Computed values

## Cl4 In2 Rb1 Tl1 (space group P2/m)
HSE06 results
remark: doubtful
conduction-band effective mass: 0.38 mₑ

## K2ScTlCl6 (space group R3), R3 order with 30% unlike pairs
PBE0-1/3 results
calculated band gap: 6.5 eV

## β-Ga2Se3
PBEsol results
V/N: 24 Å³ per atom
experimental value: volume = 24.56 Å³/atom (diffraction)

## C22H14N2 (space group P21/c), pressurized to 1 GPa
HSE06+D3 results
first-shell C bond distance (max.): 1.444 Å
change in cell volume: -5.741 %